{"formula": "rhombohedral MnHfO3", "sg": "R-3", "case": "at 600 K", "xc": "r2SCAN+U", "lattice thermal conductivity (a) [W/(m K)]": 3.4, "lattice thermal conductivity (b) [W/(m K)]": 3.4, "lattice thermal conductivity (c) [W/(m K)]": 2.8}
{"formula": "Sr5P4", "sg": "Cmce", "case": "at 600 K", "xc": "r2SCAN+rVV10", "lattice thermal conductivity (a) [W/(m K)]": 1.2, "lattice thermal conductivity (b) [W/(m K)]": 1.1, "lattice thermal conductivity (c) [W/(m K)]": 1.3}
{"formula": "monoclinic Mg3SeS2", "sg": "Cc", "case": "at 600 K", "xc": "DFT-r2SCAN", "lattice thermal conductivity [W/(m K)]": 6.2, "isotopically pure lattice thermal conductivity [W/(m K)]": 6.3, "lattice thermal conductivity in 100 nm grains [W/(m K)]": 4.1, "lattice thermal diffusivity [mm²/s]": 3.6, "isochoric heat capacity [MJ/(m³ K)]": 1.69, "heat capacity weighted anharmonic linewidth percent of frequency": 1.9}
{"formula": "triclinic AuIn3O6", "sg": "P-1", "case": "at 600 K", "xc": "DFT-r2SCAN", "lattice thermal conductivity [W/(m K)]": 3.8, "isotopically pure lattice thermal conductivity [W/(m K)]": 3.8, "lattice thermal conductivity in 100 nm grains [W/(m K)]": 2.9, "lattice thermal diffusivity [mm²/s]": 1.2, "isochoric heat capacity [MJ/(m³ K)]": 3.14, "heat capacity weighted anharmonic linewidth percent of frequency": 5.3}
{"formula": "trigonal MgNi2F6", "sg": "P-31m", "case": "at 600 K", "xc": "r2SCAN+U", "lattice thermal conductivity [W/(m K)]": 5.2, "isotopically pure lattice thermal conductivity [W/(m K)]": 5.2, "lattice thermal conductivity in 100 nm grains [W/(m K)]": 4.4, "lattice thermal diffusivity [mm²/s]": 1.4, "isochoric heat capacity [MJ/(m³ K)]": 3.63, "heat capacity weighted anharmonic linewidth percent of frequency": 3.1}
{"formula": "double perovskite La2MgSnO6", "case": "at 300 K", "xc": "DFT-r2SCAN", "lattice thermal conductivity [W/(m K)]": 4.7, "isotopically pure lattice thermal conductivity [W/(m K)]": 4.7, "lattice thermal conductivity in 100 nm grains [W/(m K)]": 2.9, "lattice thermal diffusivity [mm²/s]": 1.8, "isochoric heat capacity [MJ/(m³ K)]": 2.57, "heat capacity weighted anharmonic linewidth percent of frequency": 2.5}
{"formula": "orthorhombic CuMgO2", "sg": "Cmme", "case": "at 300 K", "xc": "DFT-r2SCAN", "lattice thermal conductivity (a) [W/(m K)]": 20, "lattice thermal conductivity (b) [W/(m K)]": 20, "lattice thermal conductivity (c) [W/(m K)]": 18}
{"formula": "monoclinic RhSnTe", "sg": "P2_1/c", "case": "at 600 K", "xc": "DFT-r2SCAN", "lattice thermal conductivity (a) [W/(m K)]": 5.3, "lattice thermal conductivity (b) [W/(m K)]": 5.9, "lattice thermal conductivity (c) [W/(m K)]": 5.5}
{"formula": "orthorhombic Y3O4Br", "sg": "Cmcm", "case": "at 300 K", "xc": "DFT-r2SCAN", "lattice thermal conductivity (a) [W/(m K)]": 7.8, "lattice thermal conductivity (b) [W/(m K)]": 4.4, "lattice thermal conductivity (c) [W/(m K)]": 6.5}
{"formula": "orthorhombic Cs2IrOCl5", "sg": "Cmcm", "case": "at 300 K", "xc": "r2SCAN+rVV10", "lattice thermal conductivity (a) [W/(m K)]": 0.55, "lattice thermal conductivity (b) [W/(m K)]": 0.35, "lattice thermal conductivity (c) [W/(m K)]": 0.40}
{"formula": "tetragonal Zr3Pd4Bi4", "sg": "I-42m", "case": "at 300 K", "xc": "DFT-r2SCAN", "lattice thermal conductivity [W/(m K)]": 6.3, "isotopically pure lattice thermal conductivity [W/(m K)]": 6.3, "lattice thermal conductivity in 100 nm grains [W/(m K)]": 2.7, "lattice thermal diffusivity [mm²/s]": 3.8, "isochoric heat capacity [MJ/(m³ K)]": 1.64, "heat capacity weighted anharmonic linewidth percent of frequency": 0.70}
{"formula": "monoclinic NiCr2S4", "sg": "C2/m", "case": "at 300 K", "xc": "DFT-r2SCAN", "lattice thermal conductivity [W/(m K)]": 6.4, "isotopically pure lattice thermal conductivity [W/(m K)]": 6.4, "lattice thermal conductivity in 100 nm grains [W/(m K)]": 4.4, "lattice thermal diffusivity [mm²/s]": 2.8, "isochoric heat capacity [MJ/(m³ K)]": 2.27, "heat capacity weighted anharmonic linewidth percent of frequency": 1.5}
{"formula": "orthorhombic YMnGaO5", "sg": "Pbam", "case": "at 600 K", "xc": "r2SCAN+U", "lattice thermal conductivity (a) [W/(m K)]": 4.2, "lattice thermal conductivity (b) [W/(m K)]": 5.5, "lattice thermal conductivity (c) [W/(m K)]": 6.7}
{"formula": "monoclinic MgPSe2S", "sg": "C2/m", "case": "at 600 K", "xc": "r2SCAN+rVV10", "lattice thermal conductivity (a) [W/(m K)]": 3.8, "lattice thermal conductivity (b) [W/(m K)]": 3.4, "lattice thermal conductivity (c) [W/(m K)]": 0.93}
{"formula": "orthorhombic Cs2WS4", "sg": "Pnma", "case": "at 300 K", "xc": "r2SCAN+rVV10", "lattice thermal conductivity (a) [W/(m K)]": 0.40, "lattice thermal conductivity (b) [W/(m K)]": 0.58, "lattice thermal conductivity (c) [W/(m K)]": 0.37}
{"formula": "YPaS4", "sg": "C2/m", "case": "at 300 K", "xc": "r2SCAN+rVV10", "lattice thermal conductivity (a) [W/(m K)]": 3.8, "lattice thermal conductivity (b) [W/(m K)]": 13, "lattice thermal conductivity (c) [W/(m K)]": 9.6}
{"formula": "Ge2V2O7", "sg": "C2/c", "case": "at 300 K", "xc": "r2SCAN+U", "lattice thermal conductivity (a) [W/(m K)]": 5.1, "lattice thermal conductivity (b) [W/(m K)]": 5.8, "lattice thermal conductivity (c) [W/(m K)]": 6.1}
{"formula": "cubic MnInCr4Se8", "sg": "F-43m", "case": "at 600 K", "xc": "DFT-r2SCAN", "remark": "metallic, and in good metals electrons carry most of the heat; the lattice part leaves out scattering by electrons, so may be too high", "lattice thermal conductivity [W/(m K)]": 3.2, "isotopically pure lattice thermal conductivity [W/(m K)]": 3.2, "lattice thermal conductivity in 100 nm grains [W/(m K)]": 2.2, "lattice thermal diffusivity [mm²/s]": 1.8, "isochoric heat capacity [MJ/(m³ K)]": 1.81, "heat capacity weighted anharmonic linewidth percent of frequency": 1.9}
{"formula": "CuNiAuO4", "sg": "Imma", "case": "at 300 K", "xc": "r2SCAN+U", "remark": "metallic, and in good metals electrons carry most of the heat; the lattice part leaves out scattering by electrons, so may be too high", "lattice thermal conductivity (a) [W/(m K)]": 7.4, "lattice thermal conductivity (b) [W/(m K)]": 7.6, "lattice thermal conductivity (c) [W/(m K)]": 7.9}
{"formula": "orthorhombic Mg3FeSi2O8", "sg": "Pmc2_1", "case": "at 300 K", "xc": "r2SCAN+U", "lattice thermal conductivity [W/(m K)]": 7.7, "isotopically pure lattice thermal conductivity [W/(m K)]": 7.7, "lattice thermal conductivity in 100 nm grains [W/(m K)]": 5.3, "lattice thermal diffusivity [mm²/s]": 2.8, "isochoric heat capacity [MJ/(m³ K)]": 2.69, "heat capacity weighted anharmonic linewidth percent of frequency": 1.4}
{"formula": "monoclinic RhAsP", "sg": "P2_1/c", "case": "at 300 K", "xc": "DFT-r2SCAN", "lattice thermal conductivity (a) [W/(m K)]": 35, "lattice thermal conductivity (b) [W/(m K)]": 40, "lattice thermal conductivity (c) [W/(m K)]": 38}
{"formula": "MgCrSe2", "sg": "P4/mmm", "case": "at 600 K", "xc": "DFT-r2SCAN", "remark": "metallic, and in good metals electrons carry most of the heat; the lattice part leaves out scattering by electrons, so may be too high", "lattice thermal conductivity [W/(m K)]": 3.2, "isotopically pure lattice thermal conductivity [W/(m K)]": 3.3, "lattice thermal conductivity in 100 nm grains [W/(m K)]": 2.3, "lattice thermal diffusivity [mm²/s]": 1.6, "isochoric heat capacity [MJ/(m³ K)]": 2.08, "heat capacity weighted anharmonic linewidth percent of frequency": 6.5}
{"formula": "monoclinic BaIn2As2", "sg": "P2/m", "case": "at 600 K", "xc": "r2SCAN+rVV10", "lattice thermal conductivity [W/(m K)]": 1.4, "isotopically pure lattice thermal conductivity [W/(m K)]": 1.4, "lattice thermal conductivity in 100 nm grains [W/(m K)]": 1.1, "lattice thermal diffusivity [mm²/s]": 1.0, "isochoric heat capacity [MJ/(m³ K)]": 1.39, "heat capacity weighted anharmonic linewidth percent of frequency": 2.7}
{"formula": "monoclinic Ca2Zn2P3", "sg": "C2/m", "case": "at 600 K", "xc": "DFT-r2SCAN", "lattice thermal conductivity (a) [W/(m K)]": 1.2, "lattice thermal conductivity (b) [W/(m K)]": 2.2, "lattice thermal conductivity (c) [W/(m K)]": 1.5}
{"formula": "monoclinic LaMnOSe2", "sg": "C2/m", "case": "at 600 K", "xc": "DFT-r2SCAN", "remark": "metallic, and in good metals electrons carry most of the heat; the lattice part leaves out scattering by electrons, so may be too high", "lattice thermal conductivity (a) [W/(m K)]": 1.7, "lattice thermal conductivity (b) [W/(m K)]": 2.0, "lattice thermal conductivity (c) [W/(m K)]": 1.3}
{"formula": "monoclinic ScWN3", "sg": "P2_1/m", "case": "at 600 K", "xc": "DFT-r2SCAN", "lattice thermal conductivity [W/(m K)]": 5.8, "isotopically pure lattice thermal conductivity [W/(m K)]": 5.8, "lattice thermal conductivity in 100 nm grains [W/(m K)]": 4.4, "lattice thermal diffusivity [mm²/s]": 2.1, "isochoric heat capacity [MJ/(m³ K)]": 2.76, "heat capacity weighted anharmonic linewidth percent of frequency": 3.6}
{"formula": "trigonal BiFePtO6", "sg": "P-31c", "case": "at 300 K", "xc": "r2SCAN+U", "lattice thermal conductivity (a) [W/(m K)]": 13, "lattice thermal conductivity (b) [W/(m K)]": 13, "lattice thermal conductivity (c) [W/(m K)]": 12}
{"formula": "trigonal CaMg2Bi2", "sg": "P-3m1", "case": "at 300 K", "xc": "r2SCAN+rVV10", "lattice thermal conductivity [W/(m K)]": 5.1, "isotopically pure lattice thermal conductivity [W/(m K)]": 5.1, "lattice thermal conductivity in 100 nm grains [W/(m K)]": 3.0, "lattice thermal diffusivity [mm²/s]": 3.8, "isochoric heat capacity [MJ/(m³ K)]": 1.33, "heat capacity weighted anharmonic linewidth percent of frequency": 1.4, "experiment": "thermal conductivity = 2.9 W/(m K) (polycrystal, 302 K, less the electrons' part)"}
{"formula": "brownmillerite-type Ca2MnGaO5", "sg": "Pnma", "case": "at 300 K", "xc": "r2SCAN+U", "lattice thermal conductivity [W/(m K)]": 3.8, "isotopically pure lattice thermal conductivity [W/(m K)]": 3.8, "lattice thermal conductivity in 100 nm grains [W/(m K)]": 3.1, "lattice thermal diffusivity [mm²/s]": 1.4, "isochoric heat capacity [MJ/(m³ K)]": 2.70, "heat capacity weighted anharmonic linewidth percent of frequency": 2.9}
{"formula": "monoclinic Cu2BS3", "sg": "Cc", "case": "at 600 K", "xc": "DFT-r2SCAN", "remark": "metallic, and in good metals electrons carry most of the heat; the lattice part leaves out scattering by electrons, so may be too high", "lattice thermal conductivity [W/(m K)]": 4.3, "isotopically pure lattice thermal conductivity [W/(m K)]": 4.4, "lattice thermal conductivity in 100 nm grains [W/(m K)]": 2.6, "lattice thermal diffusivity [mm²/s]": 1.7, "isochoric heat capacity [MJ/(m³ K)]": 2.59, "heat capacity weighted anharmonic linewidth percent of frequency": 4.0}
{"formula": "tetragonal AgZn2BO4", "sg": "I-42m", "case": "at 600 K", "xc": "DFT-r2SCAN", "lattice thermal conductivity [W/(m K)]": 3.0, "isotopically pure lattice thermal conductivity [W/(m K)]": 3.1, "lattice thermal conductivity in 100 nm grains [W/(m K)]": 2.5, "lattice thermal diffusivity [mm²/s]": 0.85, "isochoric heat capacity [MJ/(m³ K)]": 3.59, "heat capacity weighted anharmonic linewidth percent of frequency": 4.7}
{"formula": "monoclinic OsSbTe", "sg": "P2_1/c", "case": "at 600 K", "xc": "DFT-r2SCAN", "lattice thermal conductivity (a) [W/(m K)]": 10, "lattice thermal conductivity (b) [W/(m K)]": 9.9, "lattice thermal conductivity (c) [W/(m K)]": 10}